Calculated properties

Experimentally, PbBi2S4 (Pnma) has a = 11.742, b = 4.081, c = 14.522 Å (diffraction, on the paper's own axes).
Task: estimate the BLYP result for orthorhombic PbBi2S4 [Pnma] (remark: it relaxed far from the starting structure).
Answer: lattice parameter a 12.996 Å, length of lattice vector b 4.151 Å and c-axis length 15.342 Å

In the lab, SiSe2 (Ibam) shows a = 6.003 Å (quoted from Pearson's Handbook, on the paper's own axes).
Task: estimate the r²SCAN+D4 result for orthorhombic SiSe2 [Ibam].
Answer: lattice parameter a 5.986 Å, length of lattice vector b 9.749 Å and c-axis length 5.848 Å

Task: estimate the r2SCAN result for KAsSe2 [Cc].
Answer: lattice parameter a 7.845 Å, length of lattice vector b 10.757 Å, c-axis length 12.768 Å and angle β between lattice vectors a and c 108.11 deg

Experiment gives YB4 (P4/mbm) a = 7.11, c = 4.019 Å (tetragonal).
Task: estimate the r²SCAN+D4 result for tetragonal YB4 [P4/mbm].
Answer: lattice parameter a 7.083 Å and c-axis length 4.004 Å

Q: What does PBE give for monoclinic ZnB12O14(OH)10 [P2_1/c]?
A: The lattice parameter a is 11.722 Å, the c-axis length is 8.790 Å and the angle β between lattice vectors a and c is 101.89 deg.

As measured, PtSn (P63/mmc) has a = 4.1, c = 5.43 Å (NiAs type, composition may deviate from nominal).
Task: estimate the PBE result for NiAs-type PtSn [P63/mmc].
Answer: lattice parameter a 4.184 Å and c-axis length 5.511 Å

Q: What does B3LYP give for orthorhombic In2Te3 [Imm2]?
A: The lattice parameter a is 4.525 Å, the length of lattice vector b is 13.703 Å and the c-axis length is 6.579 Å.

In experiments on Cs2HgSn3S8 (P212121), a = 7.667, b = 12.341, c = 17.901 Å (293 K, diffraction, on the paper's own axes).
Q: What does HSEsol give for Cs2HgSn3S8 [P212121]?
A: The lattice parameter a is 7.698 Å, the length of lattice vector b is 12.585 Å and the c-axis length is 17.886 Å.